DFT results

wurtzite-stannite Cu2CdGeS4 in Pmn21 was studied in MS2, where its ΔE$_f$ equals -0.4 eV atom⁻¹.
Within optB86b-vdW, half-Heusler ZrNiSn in F$\bar{4}$3m is found to have a bulk modulus B$_0$ of 129 GPa.
half-Heusler TiCoSb was studied in HSEsol, where its Ti spin magnetic moment m$_s$ equals 0.00 μ_B and its Co spin magnetic moment m$_s$ equals 0.00 μ_B.
Within revPBE+D3, SrBi$_2$Nb$_2$O$_9$ in Cmc2$_1$ is found to have a volume of 14 Å³ per atom. In experiments on SrBi2Nb2O9 (Cmc21), the volume is 13.53 Å³/atom (diffraction).
Within AM05, Ti$_4$Ni$_2$O in Fd$\bar{3}$m is found to have a polycrystalline shear modulus G of 72.9 GPa, an orientation-averaged Young's modulus of 194 GPa, an effective isotropic Poisson ratio of 0.329, a C11 of 278 GPa, a C12 of 145 GPa and a C13 of 145 GPa. As measured, Ti4Ni2O (phase not stated) has a Young's modulus of 261.9 GPa (reaction phase in brazed joint, nanoindentation).
tetragonal TlSe in I4/mcm was studied in optB86b-vdW, where its cell parameter a equals 8.031 Å and its length of lattice vector c equals 7.064 Å. Experimentally, TlSe (I4/mcm) has a = 8.024 Å (B37).
ZrI$_3$ in Pmmn was studied in r2SCAN0, where its computed E$_g$ equals 2.0 eV.
Within HSE06 with spin-orbit coupling, rock salt KBr in Fm$\bar{3}$m (after r2SCAN+rVV10 structural relaxation) is found to have a computed minimum direct band gap of 5.51 eV. Measurements on KBr (Fm-3m) find a band gap of 7.5 eV (rock-salt, approximate).